{"formula": "In2Ga4O9", "sg": "P-3c1, no. 165", "xc": "HSE06 hybrid DFT", "computed lowest direct bandgap [eV]": 3.78, "bandgap calculated with spin–orbit coupling (SOC) [eV]": 3.71}
{"formula": "Sr2Ti3O8", "sg": "Cmm2, no. 35", "xc": "r2SCANh", "computed lowest direct bandgap [eV]": 3.34, "bandgap calculated with spin–orbit coupling (SOC) [eV]": 2.94, "theoretical density [g/cm^3]": 4.86, "ΔE vs. competing phases [meV atom⁻¹]": 34}
{"formula": "InSe", "sg": "I4/mmm, no. 139", "xc": "HSE06 hybrid DFT", "computed lowest direct bandgap [eV]": 1.40, "measured": "InSe (rhombohedral, R3m): smallest direct gap = 1.35 eV"}
{"formula": "Ba2TiOF6", "sg": "C2/m, no. 12", "xc": "r2SCAN+U+rVV10", "computed lowest direct bandgap [eV]": 4.76}
{"formula": "ZnSe2", "sg": "P-42_1m, no. 113", "xc": "HSE06 hybrid DFT", "computed lowest direct bandgap [eV]": 2.43, "bandgap calculated with spin–orbit coupling (SOC) [eV]": 1.84}
{"formula": "MgHgO2", "sg": "R-3m, no. 166", "xc": "HSE06 hybrid DFT", "computed lowest direct bandgap [eV]": 3.76, "theoretical density [g/cm^3]": 7.95, "ΔE vs. competing phases [meV atom⁻¹]": 16}
{"formula": "Mg3MnTe4", "sg": "P-4m2, no. 115", "xc": "r2SCANh", "computed lowest direct bandgap [eV]": 3.43, "bandgap calculated with spin–orbit coupling (SOC) [eV]": 3.22, "theoretical density [g/cm^3]": 3.99, "ΔE vs. competing phases [meV atom⁻¹]": 2}
{"formula": "Dy3GaS6", "sg": "Cmc21", "xc": "HSE06 hybrid DFT", "remark": "4f levels left out", "computed lowest direct bandgap [eV]": 3.04, "bandgap calculated with spin–orbit coupling (SOC) [eV]": 2.98, "measured": "band gap = 2.8 eV (powder, optical absorption edge)"}
{"formula": "BaZnO2", "sg": "P3_121, no. 152", "xc": "r2SCAN+rVV10", "computed lowest direct bandgap [eV]": 2.84}
{"formula": "CaB2C6", "sg": "Fmm2", "xc": "HSE06 hybrid DFT", "computed lowest direct bandgap [eV]": 1.02}
{"formula": "La3SbO7", "sg": "Cmcm", "xc": "r2SCANh", "computed lowest direct bandgap [eV]": 4.91, "bandgap calculated with spin–orbit coupling (SOC) [eV]": 4.57, "theoretical density [g/cm^3]": 6.57, "ΔE vs. competing phases [meV atom⁻¹]": -77}
{"formula": "KCa(CO3)F", "sg": "P-6m2", "xc": "HSE06 hybrid DFT", "computed lowest direct bandgap [eV]": 6.17}
{"formula": "chalcopyrite CdSnAs2", "xc": "HSE06 hybrid DFT", "computed lowest direct bandgap [eV]": 0.21, "measured": "band gap = 0.26 eV (chalcopyrite, 0 K)"}
{"formula": "RuSi2", "sg": "Cmce, no. 64", "xc": "HSE06 hybrid DFT", "computed lowest direct bandgap [eV]": 1.14}
{"formula": "Ag2S3", "sg": "Fdd2", "xc": "HSE06 hybrid DFT", "computed lowest direct bandgap [eV]": 1.99}
{"formula": "orthorhombic BiTaO4", "xc": "r2SCANh", "computed lowest direct bandgap [eV]": 4.40, "bandgap calculated with spin–orbit coupling (SOC) [eV]": 4.10, "theoretical density [g/cm^3]": 9.12, "ΔE vs. competing phases [meV atom⁻¹]": -37, "measured": "BiTaO4 (phase not stated): band gap = 2.7 eV, density = 9.149 g/cm³ (from XRD lattice parameters); BiTaO4 (P-1): band gap = 3.06 eV (powder, UV-vis diffuse reflectance)"}